DFT results

formula & symmetry & system & method & remark & result & experiment \\
\hline
tetragonal Si5C4Ge & I-4 & +0.5% biaxial strain in the (001) plane & rev-vdW-DF2 & - & V/N 12.3 A^3/atom & - \\
trigonal SnSi4C5 & P3m1 & - & DFT-PBEsol & - & unit-cell edge length a 3.174 Å; c-axis lattice parameter 13.06 Å; mass per unit volume 4.241 g/cc; average distance from each atom to its closest neighbor 1.900 Å; smallest first-neighbour distance of tin 2.053 Å; longest Sn bond length in the first coordination shell 2.190 Å & - \\
monoclinic CrSSe & P2/m & - & vdW-DF-C09 & doubtful & DOS within ~0.2 eV of E_F 0.577 states/eV per atom & - \\
Li2TaVSe6 & R3 & - & DFT-PBEsol & doubtful: the gap is so narrow that the bands may be inverted & conduction-band effective mass 0.55 m₀ & - \\
orthorhombic WMoCo2Al4 & Pmm2 & - & DFT-PBE & not the ground state & DOS within ~0.2 eV of E_F 0.797 states/eV per atom; spin polarization near E_F 6.34 %; maximum local spin moment 0.991 μ_B & - \\
trigonal CdCuS2 & P3m1 & - & PET-OMat-S (machine-learned potential) & - & V/N 21.5 A^3/atom & - \\
EuCo2Si2 & I4/mmm & - & MACE-MPA-0 (machine-learned potential) & - & V/N 15.6 A^3/atom & - \\
Al4P2AsSb & P-42m & - & MACE-MPA-0+D3(BJ) (machine-learned potential) & - & elastic constant C44 51.45 GPa; VRH Poisson's ratio 0.313; Vickers hardness (empirical model) 5.649 GPa; longitudinal sound velocity v_l (polycrystalline) 6.387 km/s; polycrystalline transverse sound velocity 3.333 km/s; Debye temperature from elastic constants 392.7 K & - \\
hexagonal HfNi2Sb & P63/mmc & -1.5% biaxial strain in the (11-20) plane & MACE-MPA-0 (machine-learned potential) & - & energy relative to the unstrained structure 5.232 meV/atom; mean in-plane stress (negative in compression) -3.623 GPa & - \\
orthorhombic SiTiN & Pmn21 & - & PET-OMat-S (machine-learned potential) & - & V/N 12.3 A^3/atom & - \\
rhombohedral graphite (C) & - & -2% biaxial strain in the (0001) plane & rev-vdW-DF2 & - & V/N 8.3 A^3/atom & unstrained C (R-3m): volume 8.74 Å³/atom (diffraction) \\
trigonal SnPtS4 & P-3m1 & +2.25% biaxial strain in the (0001) plane, other dimensions held & rVV10 & - & conduction-band effective mass 0.41 m₀ & - \\
ZrMo5N6 & C2/m & +1.6% biaxial strain in the (001) plane, other dimensions held & DFT-PBEsol & - & DOS within ~0.4 eV of E_F 0.410 states/eV per atom; energy relative to the unstrained structure 11.66 meV/atom; mean in-plane stress (negative in compression) 11.40 GPa & - \\
BAl3N4 & P-43m & - & DFT (LDA) & - & calculated smallest direct gap 3.322 eV & - \\
L10 ZnPd & P4/mmm & - & DFT (r2SCAN) & - & V/N 14.0 A^3/atom & volume 14.06 Å³/atom (diffraction) \\
B2 RuTi & Pm-3m & - & DFT-PBEsol & - & mass per unit volume 8.764 g/cc; average distance from each atom to its closest neighbor 2.637 Å; unit-cell edge length a 3.045 Å; Ti-site bond length averaged over the 8 nearest neighbours 2.637 Å & a = 3.06 Å \\
tetragonal GaAlPSb & I-4m2 & - & PET-OMAD-S (machine-learned potential) & - & longitudinal sound velocity v_l (polycrystalline) 5.015 km/s; polycrystalline transverse sound velocity 2.794 km/s; Debye temperature from elastic constants 320.1 K & - \\
TiNbAlC & P-6m2 & +3% uniaxial strain along [0001], other dimensions held & RPBE & - & calculated bandgap 0.00 eV & - \\
monoclinic WMo3O12 & Pm & -1.2% uniaxial strain along [100] & DFT-PBEsol & - & conduction-band effective mass 0.72 m₀ & - \\
monoclinic WReS2Se2 & Pm & - & PBE+D3(BJ) & - & V/N 18.4 A^3/atom & - \\
rhombohedral CdZn7Te8 & R3m & +1% biaxial strain in the (0001) plane & DFT-PBE & - & V/N 30.8 A^3/atom & - \\
double perovskite Bi2MnNiO6 & P21/c & - & PBE+U & - & net magnetization 0.50 μB per atom & Bi2MnNiO6 (monoclinic double perovskite, C2): saturation moment per atom 0.41 μB (ceramic, 5 K, magnetic hysteresis loop) \\
tetragonal Fe6PtPd & P4/mmm & - & DFT-PBEsol & - & mass per unit volume 10.66 g/cc; average distance from each atom to its closest neighbor 2.596 Å; unit-cell edge length a 3.671 Å; c-axis lattice parameter 7.356 Å; Pd-site bond length averaged over the 12 nearest neighbours 2.596 Å & - \\
VNbCB & R3m & +3% uniaxial strain along [0001] & DFT-PBE & - & mean ε_trans -0.780 % & - \\